formula  space group  case  method  mean atomic volume [Å3/atom]  observed
NiAl<sub>2</sub>GeO<sub>6</sub>  P-3m1, No. 164  -  r2SCAN+U  9.7  -
Zr<sub>2</sub>InB<sub>3</sub>  P-3m1, No. 164  -  r2SCAN meta-GGA  13.5  -
Ta<sub>21</sub>Se<sub>5</sub>S<sub>4</sub>  P4, No. 75  -  r2SCAN+rVV10  17.8  -
La<sub>4</sub>GeS<sub>2</sub>  Cmcm, No. 63  -  r2SCAN meta-GGA  29.0  -
Na7TlCl8  P4/mmm  -  r2SCAN+rVV10  23.4  -
Co<sub>2</sub>Pt<sub>3</sub>Ge<sub>3</sub>  Pbam, No. 55  nonmagnetic calculation  r2SCAN meta-GGA  14.2  -
Co<sub>3</sub>Ge<sub>2</sub>S<sub>2</sub>  R-3m, No. 166  -  r2SCAN meta-GGA  13.6  -
Li(AsF<sub>5</sub>)<sub>15</sub>(BF<sub>4</sub>)  P3m1, No. 156  -  rev-vdW-DF2  15.1  -
Fe2Mo3O12  Ia-3d  -  r2SCAN+U  15.3  -
Co<sub>2</sub>NbAl  P6<sub>3</sub>/mmc, No. 194  -  r2SCAN meta-GGA  13.6  -
MgHgGeTe4  I-4  -  r2SCAN+rVV10  32.7  -
B<sub>6</sub>AsP<sub>5</sub>  P3m1, No. 156  -  r2SCAN meta-GGA  12.0  -
rock-salt ZrN  Fm-3m  -  r2SCAN meta-GGA  12.1  volume 11.99 Å³/atom (diffraction)
Sr<sub>3</sub>Ni<sub>2</sub>In<sub>3</sub>  C2/m, No. 12  -  r2SCAN meta-GGA  27.2  -
La<sub>2</sub>YPt<sub>2</sub>  R-3, No. 148  -  r2SCAN meta-GGA  26.8  -
FePd<sub>3</sub>In  Cmmm, No. 65  -  r2SCAN meta-GGA  15.5  -
V<sub>3</sub>Re<sub>4</sub>N<sub>6</sub>  P-6m2, No. 187  -  GGA-PBEsol  9.7  -
Cd<sub>5</sub>Zn(OH)S<sub>5</sub>Cl  P2<sub>1</sub>/m, No. 11  -  HSE06+D3  21.3  -
TaNiB  Cmcm, No. 63  -  r2SCAN meta-GGA  11.0  -
Na2O  Fm-3m  -  r2SCAN meta-GGA  13.7  volume 14.25 Å³/atom (diffraction)
Cs<sub>8</sub>Li<sub>4</sub>Ga<sub>3</sub>AlAs<sub>8</sub>  C2, No. 5  -  HSE06+D3  26.5  -
Be6Ga8AlSi6B3N24  P1  -  HSE06 hybrid DFT  8.9  -
FePd<sub>7</sub>  I4/mmm, No. 139  -  r2SCAN meta-GGA  14.7  -
Ba<sub>2</sub>BiAlO<sub>6</sub>  R-3m, No. 166  -  r2SCAN meta-GGA  14.2  -